{"formula": "TiSiC2", "sg": "P63mc", "case": "at 5 GPa", "xc": "PET-OMAD-S+D3(BJ) (machine-learned potential)", "V/N [Å^3/atom]": 11.1}
{"formula": "Nb6PtAl intermetallic", "sg": "Pm-3", "xc": "HSE12s", "remark": "without LO-TO splitting", "highest phonon wavenumber at q = 0 (without LO–TO splitting) [cm^-1]": 304}
{"formula": "nickel aluminum phosphide NiAlP", "sg": "F-43m", "xc": "SOGGA11", "bulk modulus [GPa]": 117}
{"formula": "PdRh2Zn intermetallic", "sg": "I-4m2", "xc": "PBEsol", "bulk modulus [GPa]": 224}
{"formula": "PbZn2SrTeSe3", "sg": "Pm", "xc": "HSE06", "theoretical energy band gap [eV]": 1.86}
{"formula": "rubidium sodium sulfide RbNaS", "sg": "P-6m2", "experiment": "RbNaS (P4/nmm): volume 27.78 Å³/atom (diffraction)", "xc": "r²SCANh", "V/N [Å^3/atom]": 29.6}
{"formula": "zirconium titanium zinc silicide Zr3Ti3Zn2Si", "sg": "P-62m", "xc": "PBEsol", "bulk modulus [GPa]": 122}
{"formula": "Zr2MoPd", "sg": "P4/mmm", "case": "on the lattice of Ti2MoPd", "xc": "HSE06", "frequency of the lowest Γ-point optical mode (negative values denote imaginary frequencies) [cm^-1]": 111.5}
{"formula": "Sn3GeSi", "sg": "R3m", "xc": "HSE06", "E_form [eV atom⁻¹]": 0.09}
{"formula": "AlIn5P4Sb2", "sg": "P3m1", "xc": "GAM", "bulk modulus [GPa]": 47}
{"formula": "Sc2O2S", "sg": "P-3m1", "case": "+3% biaxial strain in the (0001) plane, other dimensions held", "xc": "PBEsol", "total energy per atom referenced to zero strain [meV/atom]": 23.07, "mean in-plane stress σ∥ (positive = tensile) [GPa]": 8.905}
{"formula": "Cd4SSeTe2", "sg": "P-42m", "xc": "r2SCAN", "remark": "doubtful", "κl,avg (300 K) [W/m·K]": 4.056, "lattice thermal conductivity κ⊥ (normal to c) at 300 K [W/m·K]": 4.181, "κL along the c axis at 300 K [W/m·K]": 3.807, "isotropic average of the lattice thermal conductivity tensor at 300 K in the absence of isotopic disorder [W/m·K]": 4.105}